Computed values

compound & space group & system & theory & remark & result & experimental value \\
\hline
fcc iridium & - & under 1.5 GPa & PBE & - & volume 14.5 Å³ per atom & Ir (Fm-3m) at ambient pressure: volume 14.15 Å³/atom (diffraction) \\
Cu$_{3}$ZnS$_{4}$ & P3m1 & - & LDA & - & formation energy -0.43 eV per atom & - \\
ordered In$_{0.8}$Ga$_{0.2}$P & Cm & ε$_{biax}$ = +3% in the (010) plane & PET-OMat-S+D3(BJ) (machine-learned potential) & - & volume 25.4 Å³ per atom & - \\
Ag$_{3}$Cu$_{3}$Sn$_{2}$ & Pmm2 & ε$_{biax}$ = -1% in the (001) plane & PBEsol & - & density of states within about 0.2 eV of the Fermi level 0.276 states/eV per atom; mean in-plane stress, positive in tension -1.214 GPa & - \\
Pt2Pd2GeSi3 & Pm & - & PET-MAD-S 1.6 (machine-learned potential) & - & volume 15.3 Å³ per atom & - \\
LuInTa$_{2}$O$_{8}$ & P2 & ε$_{biax}$ = -1.5% in the (001) plane & PBEsol & - & mean electron effective mass 2.06 electron masses & - \\
CoPt3Cu3 & Imm2 & +2.25% biaxial strain in the (001) plane, other dimensions held & PBE & - & net magnetic moment 0.32 μB per atom & - \\
MgCdZn$_{4}$O$_{6}$ & P3m1 & [1$\bar{1}$00] axis strained uniaxially by +0.5% & LDA & doubtful: the gap is so narrow that the bands may be inverted & hole mass (harmonic mean over directions) 0.503 m_e & - \\
MnAuNiGe & F-43m & - & PBEsol & without LO-TO splitting & highest zone-center phonon frequency 192 cm⁻¹ & - \\
monoclinic sodium azide & - & under 4.5 GPa & PBEsol & without LO-TO splitting & highest zone-center phonon frequency 2287 cm⁻¹ & - \\
B4N3P & Cm & - & r2SCAN & - & computed band gap 1.07 eV & - \\
antifluorite sodium monoxide & - & strained +3% in shear between [001] and [110] & LDA & doubtful & hole mass (harmonic mean over directions) 1.410 m_e & - \\
Co$_{3}$NiC$_{2}$ & Pm & ε$_{biax}$ = -2.4% in the (001) plane & SevenNet-0 (machine-learned potential) & - & energy relative to the unstrained cell 7.027 meV/atom; mean in-plane stress, positive in tension -4.899 GPa & - \\
Ba$_{2}$PbSnO$_{6}$ & P4/mmm & - & r2SCAN & doubtful & density of states within about 0.2 eV of the Fermi level 0.056 states/eV per atom & - \\
TiMo$_{2}$PtS$_{8}$ & P3m1 & ε$_{biax}$ = -1% in the (0001) plane & GFN1-xTB (tight binding) & doubtful: it relaxed to a cell whose proportions differ from the given one's by over 8% & volume 17.1 Å³ per atom & - \\
Na5AgF6 & P2/m & +0.8% uniaxial strain along [100] & PBE & - & volume 13.5 Å³ per atom & - \\
HfZrMoN$_{3}$ & P3m1 & ε$_{biax}$ = -1.2% in the (0001) plane & optB88-vdW & - & computed band gap 0.00 eV & - \\
Mn3AuZn2 & Cmmm & - & MACE-MPA-0 (machine-learned potential) & - & bulk modulus 103 GPa & - \\
SnPb$_{2}$S$_{3}$ & Immm & - & PBEsol & - & formation energy -0.52 eV per atom & - \\
Ga$_{2}$NP & P$\bar{3}$m1 & in the Al$_{2}$NP lattice & r2SCAN+rVV10 & - & mean distance to the nearest neighbour 2.206 Å; mean distance from the Ga site to its 3 nearest neighbours 2.113 Å & - \\
Cd2Zn3S3Se2 & R3m & -3% uniaxial strain along [0001] & r2SCAN & - & mean transverse strain 0.936 % & - \\
Pb2Si3Ge5 & I-4m2 & - & PBEsol & - & volume 24.9 Å³ per atom & - \\
RuCoAl$_{2}$ & P4/mmm & ε$_{biax}$ = -2.4% in the (001) plane & r2SCAN & - & volume 12.0 Å³ per atom & - \\
Mg$_{4}$GeSiO$_{8}$ & P3m1 & [0001] axis strained uniaxially by +1.6% & rev-vdW-DF2 & - & mean electron effective mass 0.40 electron masses & - \\
ordered Hf$_{0.5}$Ti$_{0.5}$O$_{2}$ & Pmmn & - & r2SCAN & - & computed band gap 2.63 eV & Hf0.5Ti0.5O2 (orthorhombic, Pbcn): optical gap 3.42 eV (film, as deposited, indirect allowed transition, XPS Hf:Ti 0.48:0.52, optical absorption) \\
PbSi$_{5}$ & P3m1 & [0001] axis strained uniaxially by -2.4% & PBEsol & - & mean transverse strain 0.549 % & - \\
ordered Ga$_{0.5}$Al$_{0.5}$As & R3m & ε$_{biax}$ = -2.4% in the (0001) plane & rev-vdW-DF2 & - & computed smallest direct gap 1.002 eV & - \\
Sr$_{2}$FeO$_{3}$Cl & P4/nmm & (100)-layered antiferromagnetic order & HSE06 & - & net magnetic moment 0.00 μB per atom & - \\
Nb2CSi & R-3m & - & PBE & - & density of states within about 0.2 eV of the Fermi level 0.682 states/eV per atom; mean Fermi velocity 4.681 10⁵ m/s & - \\
MgHgSeTe & R3m & - & SevenNet-0 (machine-learned potential) & - & volume 31.8 Å³ per atom & - \\
rutile-type zirconium(IV) oxide & P4$_{2}$/mnm & - & PBEsol & - & shear modulus (Hill average) 93.22 GPa; Young's modulus (Hill average) 243.6 GPa; elastic constant C11 252.4 GPa; elastic constant C12 184.5 GPa; elastic constant C13 149.6 GPa & ZrO2 (monoclinic, P21/c): shear modulus 97 GPa (polycrystal, extrapolated to zero porosity); ZrO2 (phase not stated): Young's modulus 200 GPa (ceramic, in tension) \\
Sr2PH & P4/mmm & on the lattice of Sr2AsH & PBE & doubtful: differences from other cells or methods may come from unequal k-meshes, smearings or other settings & elastic constant C44 10.29 GPa; Poisson's ratio (Hill average) 0.210; longitudinal speed of sound in a polycrystal 4.301 km/s; transverse speed of sound in a polycrystal 2.605 km/s; elastic Debye temperature 286.7 K & - \\